Computed values

monoclinic Bi3 Sb1 Se1 Te5 [Pm], +1% biaxial strain in the (001) plane by HSE06+D3 → volume 33 Å³ per atom
tetragonal Ru3 Ta8 Zn1 [P4/mmm] by HSE06 → volume 16 Å³ per atom
triclinic Bi1 Cd2 Ge1 P3 Si1 [P1] by PET-MAD-S 1.6+D3(BJ) (machine-learned potential) → volume 24 Å³ per atom
monoclinic C8H8N2O2 [C2/c], at 1.5 GPa by rVV10 → volume 8 Å³ per atom; vs experimental value: C8H8N2O2 (C2/c) at ambient pressure: volume 9.38 Å³/atom (133 K, diffraction)
tetragonal P1 Pt5 Ti1 [P4/mmm], +3% biaxial strain in the (001) plane by PET-OMat-S (machine-learned potential) → volume 16 Å³ per atom
ZrTi2MoZn2 [Cmmm], +3% uniaxial strain along [001] by HSE12s → volume 17 Å³ per atom
Ag3BiO4 [I-42m] by r2SCAN+rVV10 → volume 17 Å³ per atom
tetragonal Bi2 O2 Se1 [I4/mmm] by PET-OMat-S (machine-learned potential) → volume 19 Å³ per atom; vs experimental value: volume 18.49 Å³/atom (diffraction)
tetragonal Cl2 Cr1 F4 La1 [I4/mmm], spins alternating (001) planes by GGA-PBEsol → volume 22 Å³ per atom
BaPtAl2 [Cmcm] by HSEsol → volume 24 Å³ per atom
triclinic Co5 Mo1 Pt1 Ta1 [P1] by PET-OMat-S (machine-learned potential) → volume 12 Å³ per atom
tetragonal N2 Nb1 O4 Sr2 Ta1 [P4cc] by SevenNet-0 (machine-learned potential) → volume 14 Å³ per atom
tetragonal Al2 Fe1 Hg1 Rh4 [P4/mmm] by r2SCAN+rVV10 → volume 14 Å³ per atom
orthorhombic Al1 Ga1 In2 Sb4 [Amm2], +1% biaxial strain in the (001) plane by MACE-MPA-0 (machine-learned potential) → volume 33 Å³ per atom
tetragonal Ba1 Cl1 Lu1 Te2 [P4/mmm] by PET-MAD-S 1.6 (machine-learned potential) → volume 35 Å³ per atom
rhombohedral Cu4 Ni1 Zn2 [R3m] by PET-OMat-S (machine-learned potential) → volume 12 Å³ per atom
PbCu2TiS4 [I222], at 3 GPa by GGA-PBEsol → volume 19 Å³ per atom
Sc2In3YSb6 [P3m1] by r²SCAN → volume 28 Å³ per atom
RuCo4Ir3 [Pmmm] by MACE-MPA-0 (machine-learned potential) → volume 13 Å³ per atom
cubic Cu5 Sc1 [F-43m] by PET-MAD-S 1.6 (machine-learned potential) → volume 13 Å³ per atom
tetragonal Fe1 Y4 Zn3 [P4/mmm] by HSE06 (remark: doubtful: the cell isn't fully relaxed) → volume 23 Å³ per atom
orthorhombic Mo3 S6 Se2 W1 [Imm2], at 1 GPa by r2SCAN+D3(BJ) → volume 18 Å³ per atom
R-Nb2O5 [C2/m], +2.4% uniaxial strain along [001] by r²SCAN → volume 14 Å³ per atom; vs experimental value: unstrained Nb2O5 (C2/m): volume 14.64 Å³/atom (diffraction)
monoclinic In2 K2 S3 Te1 [C2], +1% biaxial strain in the (010) plane by PET-OMat-S (machine-learned potential) → volume 34 Å³ per atom